{"compound": "Ga2S2Te", "space_group": "R-3m", "system": "-1% biaxial strain in the (0001) plane", "method": "HSE06+D3(BJ)", "calculated band gap [eV]": 0.00}
{"compound": "ordered In0.5Al0.5Te", "space_group": "Cm", "system": "uniaxial strain ∥ [100]: +1.5%", "method": "DFT-r2SCAN", "calculated band gap [eV]": 0.86}
{"compound": "NaIn2Br3", "space_group": "Immm", "system": "Imm2 order", "method": "SCAN", "calculated band gap [eV]": 2.03}
{"compound": "K2BaPtO4", "space_group": "I-4m2", "system": "under biaxial strain of +1% in the (001) plane", "method": "DFT-r2SCAN", "reflectance at 589 nm [%]": 17.41, "refractive index at 589 nm": 1.262, "extinction coefficient at 589 nm": 0.998, "refractive index at 193 nm": 2.343, "extinction coefficient at 193 nm": 0.708}
{"compound": "Mn5Al6", "space_group": "Immm", "method": "DFT-HSE06", "density of states within about 0.4 eV of the Fermi level [states/eV per atom]": 0.283, "spin polarisation near the Fermi level [%]": -35.91, "largest spin moment on one atom [μB]": 3.942}
{"compound": "RbKHgSb", "space_group": "F-43m", "method": "DFT-PBEsol", "density of states within about 0.2 eV of the Fermi level [states/eV per atom]": 0.548, "mean Fermi velocity [10⁵ m/s]": 3.578, "energy relative to the P-6m2 structure [meV/atom]": 19.94}
{"compound": "B3 magnesium sulphide", "method": "AFQMC", "volume [Å³ per atom]": 22.5, "measured": "MgS (Fm-3m): volume 17.61 Å³/atom (diffraction)"}
{"compound": "ScTaPt4Ga2", "space_group": "P-6m2", "method": "MACE-MPA-0 (machine-learned potential)", "lowest optical phonon at the zone centre (negative if imaginary) [cm⁻¹]": 44.78}
{"compound": "WMo2Ni2", "space_group": "I4mm", "system": "uniaxial strain ∥ [001]: -1.6%", "method": "DFT-r2SCAN", "density of states within about 0.2 eV of the Fermi level [states/eV per atom]": 0.307, "energy relative to the unstrained cell [meV/atom]": 4.531, "uniaxial stress, positive in tension [GPa]": -6.669}
{"compound": "Mg3Cd2ZnS6", "space_group": "P-4m2", "method": "DFT (LDA)", "electron effective mass [electron masses]": 0.20}
{"compound": "LaNi4Si", "space_group": "Cmmm", "method": "DFT-PBEsol", "density of states within about 0.2 eV of the Fermi level [states/eV per atom]": 0.622}
{"compound": "AgHg2InS4", "space_group": "Cm", "method": "PET-MAD-S 1.6 (machine-learned potential)", "bulk modulus [GPa]": 51}